At the M08-SO level, Li₃PTeSe₃ (space group Cm, monoclinic) (under biaxial strain of -0.75% in the (100) plane) shows a calculated band gap of 4.49 eV. According to HSEsol, Ba2BiTaO6 (space group C2/m) (-2% uniaxial strain along [001]) has a calculated band gap of 3.42 eV. In experiments on Ba2BiTaO6 (R-3), the band gap is 3.2 eV (film, 40 nm, optical absorption). According to HISS+SOC, Sr₂Mg₂HfScPd₄ (space group C222, orthorhombic) has a calculated band gap of 0.00 eV. At the HSE06 level, SrBi₂ZrO₆ (space group R3, rhombohedral) (at 6 GPa) shows a calculated band gap of 4.13 eV. According to AM05, AgInGeO4 (space group I-4) has a calculated band gap of 0.63 eV. At the HSE06 level, Ca₂Sc₂Si₂O (space group I4/mmm, tetragonal) shows a calculated band gap of 0.00 eV. According to M06, omeiite (OsAs₂) has a calculated band gap of 2.03 eV. Measurements on it find a band gap of 0.9 eV (powder, 300 K, optical reflectance). At the HSE06+D3(BJ) level, alpha-oxygen (O) shows a calculated band gap of 4.46 eV. At the PBE0-1/3 level, SnB₂ZrS₃O₃ (space group P1, triclinic) shows a calculated band gap of 4.21 eV. At the HSEsol+SOC level, RuCuGa₂ (space group P4/mmm, tetragonal) shows a calculated band gap of 0.00 eV. According to LAK, Hf₄Ga₂CN (space group P3̄m1, trigonal) (in the Ti₄Ga₂CN lattice) has a calculated band gap of 0.00 eV. According to LDA, Sr₃CoO₆ (space group C2/m, monoclinic) (in the Ba₃CoO₆ lattice) has a calculated band gap of 0.00 eV. According to DD-r²SCANH, AtCl3 (space group Cmc21) has a calculated band gap of 2.77 eV. At the ωB97X level, magnesium metavanadate (MgV₂O₆) (space group C2/m, monoclinic) shows a calculated band gap of 9.46 eV. According to HSEsol, CsMgAgS₂ (space group Cmme, orthorhombic) has a calculated band gap of 3.27 eV. According to r²SCANh, ScAuGe (space group F4̄3m, cubic) (+0.8% uniaxial deformation along [111]) has a calculated band gap of 0.66 eV. According to HSE06, ordered Ga₀.₅Al₀.₂₅In₀.₂₅As₀.₇₅Sb₀.₂₅ (space group Cm, monoclinic) (under biaxial strain of +2% in the (100) plane, other dimensions fixed) has a calculated band gap of 0.67 eV. At the RS-DDH level, SrPb₅Te₆ (space group C2/m, monoclinic) (at 1.5 GPa) shows a calculated band gap of 1.33 eV. According to rev-vdW-DF2, WTe3Se8 (space group R-3m) (at 4 GPa) has a calculated band gap of 0.00 eV. At the HSE06 level, Y3ScO6 (space group R-3) (+1% uniaxial strain along [11-20]) shows a calculated band gap of 6.20 eV. At the PBEsol level, Ga4NP2As (space group Pmm2) (on the lattice of Al4NP2As) shows a calculated band gap of 0.31 eV. According to HISS, AgTaO3 (space group C2/m) (-0.8% biaxial strain in the (010) plane) has a calculated band gap of 4.02 eV. According to DD-RSH-CAM, Sr₂BiNbO₆ (space group C2/m, monoclinic) has a calculated band gap of 3.64 eV. At the WC level, YLaAl₂Si₂ (space group P3̄m1, trigonal) (in the CaLaAl₂Si₂ lattice) shows a calculated band gap of 0.00 eV. According to optPBE-vdW, Hf₂Sn₃S₁₀ (space group P3̄m1, trigonal) has a calculated band gap of 1.14 eV. At the GW (G0W0@r²SCAN) level, MgSiPSb (space group I212121) (on the lattice of MgSiPAs) shows a calculated band gap of 1.15 eV. At the LAK level, titanium (Ti) (space group Fddd, orthorhombic) shows a calculated band gap of 0.00 eV. In the lab, Ti (hexagonal) shows a band gap of 0 eV (a metal, no gap). At the WC level, dinickel germanide (Ni₂Ge) (space group P6̄2m, hexagonal) shows a calculated band gap of 0.00 eV. According to r²SCANh, Zn2SnGePAs3 (space group P1) has a calculated band gap of 1.26 eV. At the DD-r²SCANH level, MgGeAs2 (space group Pna21) shows a calculated band gap of 1.76 eV. According to HSE06, TiTaPtAl₅ (space group Pmm2, orthorhombic) has a calculated band gap of 0.00 eV. At the HSE06 level, cuprous hexafluorophosphate (CuPF₆) (space group Fm3̄m, cubic) shows a calculated band gap of 3.33 eV.